DFT results

r²SCAN+D3(BJ) predicts that tetragonal As1 B4 P1 Sb2 (space group I-42m) has an effective mass of electrons of 0.31 m_0.
HSE06 predicts that trigonal Ca1 O3 Sr2 (space group P-3m1) has a computed VBM–CBM gap of 4.85 eV.
SevenNet-l3i5 (machine-learned potential) predicts that orthorhombic Rh2 Ta1 (space group Cmcm) (ε_biax = -3.6% in the (010) plane) has a volume per atom of 15.0 Å³/atom.
r²SCAN gives zincblende CdTe (under uniaxial strain of +2% in the [001] direction) a volume per atom of 35.4 Å³/atom. In experiments on unstrained CdTe (F-43m), the volume is 34.01 Å³/atom (diffraction).
GGA-PBEsol predicts that tetragonal Ca1 Pd1 Sn1 (space group P4/nmm) has an average DOS within approximately ±0.2 eV of the Fermi level of 0.626 states/eV per atom, a G_VRH of 20.08 GPa, a Young's modulus (Voigt–Reuss–Hill average) of 53.83 GPa, an elastic constant C11 of 90.49 GPa, an elastic constant C12 of 30.58 GPa and an elastic constant C13 of 41.66 GPa.
SevenNet-l3i5 (machine-learned potential) predicts that ScVB4 (space group Immm) has an incompressibility of 228 GPa.
HSE06 predicts that tetragonal Au5 Sb1 Zr1 (space group P4/mmm) (lattice parameters set to ZrPt5Sb values) has a computed VBM–CBM gap of 0.00 eV.
GGA-PBEsol gives tetragonal Ag2 K1 Rb1 Se2 (space group P4mm) a G_VRH of 13.26 GPa, a Young's modulus (Voigt–Reuss–Hill average) of 34.22 GPa, an elastic constant C11 of 55.72 GPa, an elastic constant C12 of 9.96 GPa and an elastic constant C13 of 19.70 GPa.